Task: estimate the HSEsol result for Ta$_{2}$N (tantalum heminitride) (space group P6$_{3}$/mmc, hexagonal).
Answer: calculated energy band gap 0.00 eV
In experiments on Ta2N (hexagonal, P63/mmc), the band gap is 0 eV (metallic, no gap).

Task: estimate the HSE result for Rh$_{3}$IrYCa (space group R3m, rhombohedral) (strained +3.6% in shear between [0001] and [1$\bar{1}$00]).
Answer: calculated energy band gap 0.00 eV

Task: estimate the WC result for Ti3N4 (space group R-3m).
Answer: calculated energy band gap 0.00 eV
Measurements on Ti3N4 (phase not stated) find an optical gap of 0.93 eV.

Task: estimate the MS0 result for BaSiF6 (space group R-3m) (+3% uniaxial strain along [0001], other dimensions held).
Answer: calculated energy band gap 8.41 eV

Q: What does HSE give for CoPS (space group Pmn21)?
A: The calculated energy band gap is 1.17 eV.
As measured, CoPS (pyrite-type derivative, tetragonal) has a band gap of 0.4 eV (298 K).

Task: estimate the HSE result for Pt$_{2}$Ir (space group I4/mmm, tetragonal).
Answer: calculated energy band gap 0.00 eV

Q: What does GGA-PBEsol give for SnAuTi$_{4}$C$_{2}$ (space group P$\bar{6}$m2, hexagonal) (in the V$_{4}$AuSnC$_{2}$ lattice)?
A: The calculated energy band gap is 0.00 eV.

Task: estimate the HSE result for chalcopyrite zinc silicon diarsenide.
Answer: calculated energy band gap 1.77 eV
In experiments on it, the band gap is 1.74 eV (experimental pseudodirect gap quoted from Landolt-Börnstein).

Task: estimate the r²SCAN result for Al$_{4}$Ir$_{5}$Ta (space group P4/mmm, tetragonal).
Answer: calculated energy band gap 0.00 eV

Task: estimate the r²SCAN result for MgRh5 (space group R32) (-2.4% biaxial strain in the (0001) plane).
Answer: calculated energy band gap 0.00 eV

Task: estimate the HISS result for Ga$_{2}$Ru$_{2}$Ge (space group P$\bar{3}$m1, trigonal).
Answer: calculated energy band gap 0.00 eV

Q: What does HSEsol give for Ga$_{6}$NP$_{2}$As$_{3}$ (space group P3m1, trigonal)?
A: The calculated energy band gap is 0.00 eV.

Q: What does HSE give for Zn$_{2}$Cd$_{3}$Se$_{2}$S$_{2}$Te (space group Imm2, orthorhombic)?
A: The calculated energy band gap is 1.37 eV.

Task: estimate the GGA-PBEsol result for InTi$_{2}$LuC (space group P4/mmm, tetragonal).
Answer: calculated energy band gap 0.00 eV

Q: What does DFT-LDA give for Al$_{2}$In$_{2}$N$_{3}$As (space group Cmm2, orthorhombic) (in the Ga$_{2}$Al$_{2}$N$_{3}$As lattice)?
A: The calculated energy band gap is 0.00 eV.

Q: What does LAK give for CuMoTi (space group P4/nmm, tetragonal) ((100) biaxial strain, ε = +1.5%)?
A: The calculated energy band gap is 0.00 eV.

Q: What does HSE12s+SOC give for CdPb4S2Se3 (space group Imm2)?
A: The calculated energy band gap is 0.89 eV.

Task: estimate the r2SCAN+rVV10 result for SnFe$_{5}$ (space group Cmmm, orthorhombic) (in the Fe$_{5}$Ge lattice).
Answer: calculated energy band gap 0.00 eV

Task: estimate the HSE result for RuTa$_{2}$Ti (space group I4/mmm, tetragonal).
Answer: calculated energy band gap 0.00 eV

Q: What does HSE give for InScSe$_{2}$ (space group Cm, monoclinic) (remark: doubtful)?
A: The calculated energy band gap is 0.73 eV.

Q: What does HSE give for Li$_{2}$O (lithia) (space group Fm$\bar{3}$m, cubic) ((110) biaxial strain, ε = +0.8%)?
A: The calculated energy band gap is 6.60 eV.
Experimentally, unstrained Li2O (Fm-3m) has a band gap of 8.0 eV.

Task: estimate the MS-PBEl result for PdCaSr$_{2}$Ba (space group P4/mmm, tetragonal).
Answer: calculated energy band gap 0.00 eV

Q: What does r²SCAN give for ordered BeTe$_{0.25}$S$_{0.75}$ (space group Pm, monoclinic)?
A: The calculated energy band gap is 2.09 eV.

Task: estimate the r²SCAN result for LuSr$_{2}$PO$_{6}$ (space group Fm$\bar{3}$m, cubic) (input structure in space group C2/m).
Answer: calculated energy band gap 5.61 eV

Task: estimate the mBEEF result for YLiS$_{2}$ (space group I4$_{1}$/amd, tetragonal) (+1.6% biaxial (001) strain at constant perpendicular cell length).
Answer: calculated energy band gap 2.81 eV

Q: What does GGA-PBEsol give for Sc$_{2}$RbCl$_{7}$ (space group Cmmm, orthorhombic) ((001) biaxial strain, ε = -1.5%)?
A: The calculated energy band gap is 2.43 eV.

Task: estimate the HSE result for GaZnCo$_{6}$Ge$_{4}$ (space group P6/mmm, hexagonal).
Answer: calculated energy band gap 0.00 eV

Q: What does PBE0 give for Rb2K2BeAsP (space group R3m)?
A: The calculated energy band gap is 2.12 eV.

Task: estimate the HSE result for ordered Sc$_{0.25}$Al$_{0.75}$N (space group P3m1, trigonal) (-3% biaxial (0001) strain at constant perpendicular cell length).
Answer: calculated energy band gap 4.14 eV

Task: estimate the DSH result for BaLi$_{2}$GeSe$_{2}$S$_{2}$ (space group Fmm2, orthorhombic).
Answer: calculated energy band gap 3.65 eV

Q: What does PBEsol+DMFT give for Nb$_{2}$WZrN$_{4}$ (space group P3m1, trigonal)?
A: The calculated energy band gap is 0.00 eV.

Task: estimate the GGA-PBEsol result for ZnHgCdTe$_{3}$ (space group P3m1, trigonal) (remark: doubtful: the gap is so narrow that the bands may be crossed or inverted).
Answer: calculated energy band gap 0.10 eV